Simulation summary

As3 In5 N1 Sb1 [R3m, no. 160], at 0.5 GPa by r2SCAN -> lattice parameter a 4.209 Å, c-axis length 52.30 Å, mass density 5.802 g/cc, mean nearest-neighbor separation 2.513 Å, minimum first-shell distance around As 2.597 Å, distance from As to its farthest first-shell neighbor 2.662 Å
GaSi3C3N [Pm] by r2SCAN -> lattice parameter a 5.072 Å, unit-cell edge length b 3.092 Å, c-axis length 5.364 Å, mass density 4.027 g/cc, mean nearest-neighbor separation 1.860 Å, cell angle beta (conventional cell) 90.24 °
Li1 Pt1 Ti4 [P4/mmm, no. 123], -2.4% biaxial strain in the (110) plane by r2SCAN -> lattice parameter a 3.046 Å, c-axis length 10.50 Å, mass density 6.713 g/cc, mean nearest-neighbor separation 2.716 Å, minimum first-shell distance around Ti 2.673 Å, distance from Ti to its farthest first-shell neighbor 3.368 Å
GeSi10C [P3m1], -2% biaxial strain in the (0001) plane by r2SCAN -> lattice parameter a 3.676 Å, c-axis length 18.60 Å, mass density 2.788 g/cc, mean nearest-neighbor separation 2.224 Å, minimum first-shell distance around C 1.912 Å, distance from C to its farthest first-shell neighbor 1.912 Å
Al7As2Sb5 [R3m], +2% uniaxial strain along [11-20] by HSE06 -> lattice parameter a 4.270 Å, c-axis length 72.93 Å, mass density 4.048 g/cc, mean nearest-neighbor separation 2.580 Å, minimum first-shell distance around As 2.470 Å, distance from As to its farthest first-shell neighbor 2.590 Å
Ga2STe2 [Imm2], at 2 GPa by r2SCAN -> lattice parameter a 4.079 Å, unit-cell edge length b 11.89 Å, c-axis length 5.643 Å, mass density 5.180 g/cc, mean nearest-neighbor separation 2.380 Å, minimum first-shell distance around Te 2.619 Å
B1 strontium telluride by r2SCAN -> lattice parameter a 6.711 Å, mass density 4.729 g/cc, mean nearest-neighbor separation 3.356 Å, min. NN distance for Sr 3.356 Å [expt.: a = 6.66 Å (cF8), density 4.83 g/cm³ (rock-salt)]
ordered Ta0.5Nb0.5C [P-6, no. 174] by r2SCAN -> lattice parameter a 5.309 Å, c-axis length 6.006 Å, mass density 10.12 g/cc, mean nearest-neighbor separation 2.158 Å
Cl6 Cs1 In1 K2 [R3, no. 146], +2% biaxial strain in the (0001) plane by r2SCAN -> lattice parameter a 7.872 Å, c-axis length 19.59 Å, mass density 2.551 g/cc, mean nearest-neighbor separation 2.747 Å, minimum first-shell distance around K 3.094 Å, distance from K to its farthest first-shell neighbor 3.364 Å
As2 In7 P2 Sb3 [R3m, no. 160], +1.2% uniaxial strain along [0001] by r2SCAN -> lattice parameter a 4.403 Å, c-axis length 76.77 Å, mass density 5.337 g/cc, mean nearest-neighbor separation 2.667 Å, minimum first-shell distance around P 2.573 Å, distance from P to its farthest first-shell neighbor 2.656 Å
I1 Na1 O6 Ra2 [Fm-3m, no. 225] by r2SCAN -> lattice parameter a 8.496 Å, mass density 7.561 g/cc, mean nearest-neighbor separation 2.162 Å
ordered Ta0.5Nb0.5As2 [Cm, no. 8], +3% uniaxial strain along [001] by r2SCAN -> lattice parameter a 9.393 Å, unit-cell edge length b 3.401 Å, c-axis length 8.053 Å, mass density 8.597 g/cc, mean nearest-neighbor separation 2.608 Å, minimum first-shell distance around Ta 2.672 Å
Ga3 P1 Sb2 [P3m1, no. 156], at 0.5 GPa by r2SCAN -> lattice parameter a 4.171 Å, c-axis length 10.23 Å, mass density 5.210 g/cc, mean nearest-neighbor separation 2.498 Å, minimum first-shell distance around Ga 2.356 Å, distance from Ga to its farthest first-shell neighbor 2.650 Å
As1 K1 Zn1 [P4/nmm, no. 129] by HSE06 -> lattice parameter a 4.333 Å, mass density 4.032 g/cc, mean nearest-neighbor separation 2.846 Å
Cd2 Mg1 Se1 Te2 [P3m1, no. 156] by PBEsol -> lattice parameter a 4.475 Å, c-axis length 10.92 Å, mass density 5.114 g/cc, mean nearest-neighbor separation 2.716 Å
K4Cu4SeS3 [Imm2] by HSE06 -> lattice parameter a 4.054 Å, unit-cell edge length b 19.11 Å, c-axis length 7.027 Å, mass density 3.574 g/cc, mean nearest-neighbor separation 2.651 Å, minimum first-shell distance around Cu 2.260 Å
Ga2 In1 Sb3 [Imm2, no. 44] by r2SCAN -> lattice parameter a 4.433 Å, unit-cell edge length b 13.30 Å, c-axis length 6.277 Å, mass density 5.560 g/cc, mean nearest-neighbor separation 2.682 Å
Al1 La1 Zn1 [Imm2, no. 44], +2% biaxial strain in the (001) plane by r2SCAN -> lattice parameter a 4.767 Å, unit-cell edge length b 7.922 Å, c-axis length 7.469 Å, mass density 5.445 g/cc, mean nearest-neighbor separation 2.809 Å, minimum first-shell distance around Zn 2.613 Å
CuAgZnSiSe4 [I-4] by HSE06 -> lattice parameter a 5.602 Å, c-axis length 11.70 Å, mass density 5.255 g/cc, mean nearest-neighbor separation 2.383 Å
ordered Cd0.75Hg0.25SbAs [R3m, no. 160], +1.5% biaxial strain in the (0001) plane by r2SCAN -> lattice parameter a 7.937 Å, c-axis length 17.25 Å, mass density 7.010 g/cc, mean nearest-neighbor separation 2.840 Å, minimum first-shell distance around Cd 2.949 Å, distance from Cd to its farthest first-shell neighbor 3.247 Å
Gd1 N1 Sn1 [P4/nmm, no. 129] by PBEsol -> lattice parameter a 4.050 Å, c-axis length 7.756 Å, mass density 7.571 g/cc, mean nearest-neighbor separation 2.535 Å, minimum first-shell distance around Sn 3.127 Å, distance from Sn to its farthest first-shell neighbor 3.127 Å
C5 Mo1 Si3 Ti1 [P3m1, no. 156], +1% biaxial strain in the (0001) plane by r2SCAN -> lattice parameter a 3.165 Å, c-axis length 13.34 Å, mass density 4.132 g/cc, mean nearest-neighbor separation 1.927 Å, minimum first-shell distance around C 1.888 Å, distance from C to its farthest first-shell neighbor 2.116 Å
KICl2 (potassium dichloroiodate) [P63/mmc, no. 194] by HSE06 -> lattice parameter a 5.043 Å, c-axis length 15.58 Å, mass density 2.293 g/cc, mean nearest-neighbor separation 2.717 Å
CuBC4N4 (copper(I) tetracyanoborate) [P-43m, no. 215] by r2SCAN -> lattice parameter a 5.386 Å, mass density 1.897 g/cc, mean nearest-neighbor separation 1.273 Å, minimum first-shell distance around C 1.152 Å, distance from C to its farthest first-shell neighbor 1.152 Å [expt.: a = 5.431 Å (X-ray diffraction), density 1.849 g/cm³ (from X-ray cell)]
Ag1 Cu1 In2 Se2 Te2 [P1, no. 1] by r2SCAN -> lattice parameter a 6.142 Å, unit-cell edge length b 6.151 Å, c-axis length 7.503 Å, mass density 5.814 g/cc, mean nearest-neighbor separation 2.548 Å, minimum first-shell distance around In 2.630 Å
ordered In0.25Ga0.75P0.25Sb0.75 [P3m1, no. 156], -1% uniaxial strain along [0001] by r2SCAN -> lattice parameter a 4.288 Å, c-axis length 14.05 Å, mass density 5.344 g/cc, mean nearest-neighbor separation 2.570 Å, minimum first-shell distance around Ga 2.373 Å, distance from Ga to its farthest first-shell neighbor 2.657 Å
Te2O3F2 [P-1], -1% biaxial strain in the (001) plane by r2SCAN+D3(BJ) -> lattice parameter a 5.058 Å, unit-cell edge length b 6.179 Å, c-axis length 6.871 Å, mass density 5.718 g/cc, mean nearest-neighbor separation 1.919 Å, minimum first-shell distance around O 1.889 Å [expt.: Te2O3F2 (P-1): a = 5.153, b = 6.257, c = 6.888 Å (single crystal, single-crystal X-ray diffraction, on the paper's own axes)]
ZnRhF6 [R-3], +1.6% biaxial strain in the (0001) plane by r2SCAN -> lattice parameter a 5.058 Å, c-axis length 13.50 Å, mass density 4.699 g/cc, mean nearest-neighbor separation 1.932 Å, minimum first-shell distance around Rh 1.920 Å, distance from Rh to its farthest first-shell neighbor 1.920 Å
Ba3 Na3 P2 Sb1 [P-62m, no. 189] by r2SCAN -> lattice parameter a 8.116 Å, c-axis length 4.809 Å, mass density 4.024 g/cc, mean nearest-neighbor separation 3.201 Å, mean separation ⟨d⟩ between barium and its 15 closest neighbors 3.757 Å
Nb2C (diniobium carbide) [P-3m1, no. 164] by r2SCAN -> lattice parameter a 3.134 Å, c-axis length 4.983 Å, mass density 7.753 g/cc, mean nearest-neighbor separation 2.197 Å, mean separation ⟨d⟩ between niobium and its 3 closest neighbors 2.197 Å [expt.: a = 3.128, c = 4.974 Å (Mo2C type, pseudohexagonal), density 7.85 g/cm³ (Mo2C type, x-ray)]
Mg3BN3 (magnesium boron nitride) [P4/mmm, no. 123], +2.4% uniaxial strain along [110] by r2SCAN -> lattice parameter a 3.097 Å, c-axis length 7.832 Å, mass density 2.781 g/cc, mean nearest-neighbor separation 1.744 Å, minimum first-shell distance around N 1.341 Å, distance from N to its farthest first-shell neighbor 2.228 Å [expt.: Mg3BN3 (hexagonal, Mg3BN3(I), low-pressure phase, P63/mmc): density 2.4 g/cm³ (calculated from lattice parameters)]
Ag2 Cu1 Mo2 [I4mm, no. 107] by r2SCAN -> lattice parameter a 2.665 Å, c-axis length 21.45 Å, mass density 10.27 g/cc, mean nearest-neighbor separation 2.665 Å, minimum first-shell distance around Cu 2.665 Å, distance from Cu to its farthest first-shell neighbor 2.738 Å